Simulation summary

At the HSE level, monoclinic In5AlP4Sb2 (Cm) (-0.5% axial strain in the [010] direction) shows a calculated band gap of 0.43 eV.
According to r²SCAN, orthorhombic Ba4PI5 (Immm) has a calculated band gap of 1.82 eV.
At the r²SCAN level, monoclinic Ba2CuAg3O4 (C2/m) shows a calculated band gap of 1.98 eV.
At the PBEsol+DMFT level, CsCl-type cobalt monosilicide (Pm-3m) (-0.8% axial strain in the [001] direction) shows a calculated band gap of 0.00 eV.
At the PBEsol+DMFT level, monoclinic ZrVS3Se (Pm) (ε = +1.5% along [010], all other strain components zero) shows a calculated band gap of 0.00 eV.
At the MS1 level, cubic MgLa3Ru (Pm-3m) ((001)-plane biaxial strain: +1%) shows a calculated band gap of 0.00 eV.
According to PBEsol+DMFT, Mn5ZnGa4 (P4/mmm) (+1.6% biaxial strain in the (001) plane) has a calculated band gap of 0.00 eV.
According to HSE, rhombohedral InGaAl5P7 (R3m) ((0001)-plane biaxial strain: +2%) has a calculated band gap of 1.97 eV.
According to r²SCAN+rVV10, monoclinic Pb4H8N2S2 (C2/c) has a calculated band gap of 1.78 eV.
At the r²SCAN+rVV10 level, hexagonal Co4ZnGaN2 (P-6m2) shows a calculated band gap of 0.00 eV.
According to HSE, hexagonal NiZn2In (P6_3/mmc) has a calculated band gap of 0.00 eV.
According to GGA-PBEsol, rhombohedral TlRbSn2O3 (R-3m) has a calculated band gap of 0.66 eV.
According to HSE, monoclinic CrPd2O6 (C2/m) (ferromagnetic) (remark: doubtful: the run may have ended in a false, metastable or unconverged electronic or spin state) has a calculated band gap of 0.00 eV.
Measurements on unstrained C4H10N2O4 (P212121) find an optical gap of 5.1 eV (single crystal, UV-vis absorbance and diffuse reflectance edge). According to optB88-vdW, orthorhombic C4H10N2O4 (P2_12_12_1) (-1.5% (001) biaxial strain, out-of-plane dimension fixed) has a calculated band gap of 4.78 eV.
According to SOGGA11-X, monoclinic ordered In0.25Al0.75As0.125P0.125Sb0.75 (Cm) has a calculated band gap of 2.29 eV.
According to r²SCAN+rVV10, orthorhombic AuCu4In (Cmmm) has a calculated band gap of 0.00 eV.
At the r²SCAN level, orthorhombic CoPtNi3Al3 (Amm2) shows a calculated band gap of 0.00 eV.
At the r²SCAN level, trigonal VTi2Si3C6 (P3m1) (P = 6 GPa) shows a calculated band gap of 0.00 eV.
According to HSE, monoclinic Al3SiCP2N (Pm) (at the lattice parameters of Ga3SiCP2N) has a calculated band gap of 1.32 eV.
At the r²SCAN+D3(BJ) level, monoclinic Ag2AsF8 (C2/m) (at the lattice parameters of Ag2SbF8) shows a calculated band gap of 0.00 eV.
At the ωB97X level, trigonal TlMgBiI6 (P312) shows a calculated band gap of 7.08 eV.
In the lab, unstrained AgGaS2 (phase not stated) shows a band gap of 2.7 eV (direct). According to HSE, rhombohedral AGS (R-3m) ([11-20], [1-100] shear strain component = +1.5%) has a calculated band gap of 1.76 eV.
At the GW (G0W0 from PBE) level, cubic carbon diselenide (Pa-3) (P = 0.5 GPa) shows a calculated band gap of 4.58 eV.
According to HSE, triclinic Pb5GeO8 (P-1) has a calculated band gap of 3.31 eV.